Simulation summary

BLYP gives TiAgZnAl in Pmmm a volume of 17.0 Å³ per atom.

PBEsol predicts that Ba2AlTaO6 in P4/mmm has a volume of 12.7 Å³ per atom.

PET-OMAD-S (machine-learned potential) gives Ag2HfMg in Fm-3m, no. 225 a volume of 18.2 Å³ per atom.

MS-PBEl predicts that Br4Cu2KLi in I222, no. 23 has a volume of 31.4 Å³ per atom.

GFN1-xTB (tight binding) gives C5Si4Ta in P3m1, no. 156 a volume of 11.8 Å³ per atom.

r2SCAN predicts that CuLaSb in P63/mmc, no. 194 has a volume of 24.8 Å³ per atom.

r2SCAN gives Cd2Hg2SeTe3 in R3m, no. 160 a volume of 33.8 Å³ per atom.

WC gives GaPTa in P4/nmm, no. 129 a volume of 15.8 Å³ per atom.

PBEsol gives AgCoTe4 in P2/m, no. 10 (under an applied pressure of 1.5 GPa) a volume of 23.3 Å³ per atom.

vdW-DF3-opt2 gives 1T-TiSe2 in P-3m1 a volume of 21.4 Å³ per atom. In experiments on it, the volume is 21.60 Å³/atom (diffraction).

r2SCAN gives BiF6K2 in P-3m1, no. 164 a volume of 16.4 Å³ per atom.

HSE06 gives Mg2S7Zn5 in R3m, no. 160 a volume of 20.7 Å³ per atom.